When B27 TiSi is calculated with N12, the near-Fermi-level density of states (DOS, window half-width ≈ 0.2 eV) is 0.324 states/eV per atom. When monoclinic Sb$_2$AsTe$_2$ (#12) is calculated with OFR2, the near-Fermi-level density of states (DOS, window half-width ≈ 0.2 eV) is 0.174 states/eV per atom. When orthorhombic Ta$_5$Nb$_4$ (#69) (-0.75% uniaxial deformation along [010]) is calculated with PBEsol, the near-Fermi-level density of states (DOS, window half-width ≈ 0.2 eV) is 1.376 states/eV per atom, the E(ε) − E(0) is 0.467 meV/atom and the applied uniaxial stress (σ > 0 for tension) is -1.291 GPa. We ran HSE06 on trigonal In$_3$Ag$_2$Co$_2$Sb$_3$ (#156) (under 2 GPa) and found that its near-Fermi-level density of states (DOS, window half-width ≈ 0.2 eV) is 0.359 states/eV per atom. When Ti5C4N (Immm) is calculated with OFR2, the near-Fermi-level density of states (DOS, window half-width ≈ 0.2 eV) is 0.196 states/eV per atom. When 6R-TaS$_2$ (#160) is calculated with HSE06+D3(BJ), the near-Fermi-level density of states (DOS, window half-width ≈ 0.2 eV) is 0.391 states/eV per atom. When orthorhombic Hf$_4$Zr$_2$FeAs$_2$ (#38) is calculated with LDA, the near-Fermi-level density of states (DOS, window half-width ≈ 0.2 eV) is 0.904 states/eV per atom. When tetragonal SrVCoP$_2$ (#119) is calculated with r2SCAN, the near-Fermi-level density of states (DOS, window half-width ≈ 0.2 eV) is 0.604 states/eV per atom, the spin polarization around the Fermi energy is -26.01 % and the highest spin magnetic moment among all atomic sites is 1.228 μB. When Ti2CrMo (P4/mmm) (on the lattice of V2CrMo) is calculated with rMS-RPBEl, the near-Fermi-level density of states (DOS, window half-width ≈ 0.2 eV) is 1.047 states/eV per atom, the ⟨v$_F$⟩ is 4.158 10⁵ m/s, the spin polarization around the Fermi energy is -26.23 % and the highest spin magnetic moment among all atomic sites is 1.939 μB. When orthorhombic Hf$_5$ZrSn$_2$Ge (#38) (+2.4% strain along [010], no Poisson relaxation) is calculated with r2SCAN, the near-Fermi-level density of states (DOS, window half-width ≈ 0.2 eV) is 0.336 states/eV per atom and the applied uniaxial stress (σ > 0 for tension) is 5.025 GPa. We ran rev-vdW-DF2+U+SOC on tetragonal GdCo$_2$Ge$_2$ (#139) (at the lattice parameters of NpCo$_2$Ge$_2$) and found that its near-Fermi-level density of states (DOS, window half-width ≈ 0.2 eV) is 0.642 states/eV per atom, its highest spin magnetic moment among all atomic sites is 6.865 μB and its maximum absolute local orbital moment is 0.001 μB. When tetragonal MoPd$_7$ (#139) (under biaxial strain of -2.25% in the (100) plane) is calculated with r2SCAN, the near-Fermi-level density of states (DOS, window half-width ≈ 0.2 eV) is 0.842 states/eV per atom, the E(ε) − E(0) is 12.54 meV/atom and the average in-plane stress (tensile positive) is -6.210 GPa. When trigonal Ti$_6$CO$_2$ (#162) is calculated with LDA, the near-Fermi-level density of states (DOS, window half-width ≈ 0.2 eV) is 0.819 states/eV per atom. When Ru3Ni (Imm2) is calculated with r2SCAN, the near-Fermi-level density of states (DOS, window half-width ≈ 0.2 eV) is 1.014 states/eV per atom, the ⟨v$_F$⟩ is 3.553 10⁵ m/s, the Hill shear modulus is 141.8 GPa, the Hill-averaged Young's modulus is 368.6 GPa, the isotropic Poisson ratio (VRH) is 0.299 and the v$_L$ (polycrystal) is 6.508 km s⁻¹. We ran PBEsol on orthorhombic Mn$_2$CoPt$_2$Pd$_3$ (#38) (at the lattice parameters of Mn$_2$CoPt$_2$Ni$_3$) and found that its near-Fermi-level density of states (DOS, window half-width ≈ 0.2 eV) is 1.067 states/eV per atom, its spin polarization around the Fermi energy is 42.31 % and its highest spin magnetic moment among all atomic sites is 3.131 μB. When tetragonal Ni$_8$Ga (#139) is calculated with r2SCAN+rVV10, the near-Fermi-level density of states (DOS, window half-width ≈ 0.2 eV) is 0.996 states/eV per atom, the spin polarization around the Fermi energy is -62.54 % and the highest spin magnetic moment among all atomic sites is 0.605 μB. When orthorhombic V$_2$FeNi$_5$ (#65) is calculated with PBEsol, the near-Fermi-level density of states (DOS, window half-width ≈ 0.2 eV) is 0.885 states/eV per atom, the spin polarization around the Fermi energy is -43.17 % and the highest spin magnetic moment among all atomic sites is 1.734 μB. When CaPt2AlSn (P4/nmm) is calculated with rSCAN, the near-Fermi-level density of states (DOS, window half-width ≈ 0.2 eV) is 0.545 states/eV per atom. In the lab, CrCl3 (R-3) shows an ordered moment of 2.86 μB (single crystal, for Cr, 5.5 K, single-crystal neutron diffraction). We ran LDA on cubic CrCl$_3$ (#221) (remark: not the ground state) and found that its near-Fermi-level density of states (DOS, window half-width ≈ 0.2 eV) is 1.316 states/eV per atom, its ⟨v$_F$⟩ is 1.615 10⁵ m/s, its spin polarization around the Fermi energy is 99.29 % and its highest spin magnetic moment among all atomic sites is 3.051 μB. We ran TPSS on monoclinic NiTeBr (#12) and found that its near-Fermi-level density of states (DOS, window half-width ≈ 0.2 eV) is 0.783 states/eV per atom. Experiment gives unstrained CaMn2P2 (P-3m1) an ordered moment of 4.2 μB (single crystal, for Mn, 6 K, single-crystal neutron diffraction). When CaMn2P2 (I4/mmm) (+1% biaxial strain in the (001) plane) is calculated with r2SCAN, the near-Fermi-level density of states (DOS, window half-width ≈ 0.2 eV) is 0.584 states/eV per atom, the spin polarization around the Fermi energy is -49.08 % and the highest spin magnetic moment among all atomic sites is 1.446 μB. We ran HSE06 on monoclinic Sc$_3$GaO (#15) and found that its near-Fermi-level density of states (DOS, window half-width ≈ 0.2 eV) is 0.316 states/eV per atom and its ΔE relative to Pm$\bar{3}$m is 42.31 meV/atom. When tetragonal Ti$_3$Ni$_4$ (#139) is calculated with OFR2, the near-Fermi-level density of states (DOS, window half-width ≈ 0.2 eV) is 1.045 states/eV per atom. When tetragonal Ta$_2$OsIr$_2$NiZn$_2$ (#115) is calculated with MS0, the near-Fermi-level density of states (DOS, window half-width ≈ 0.2 eV) is 0.432 states/eV per atom.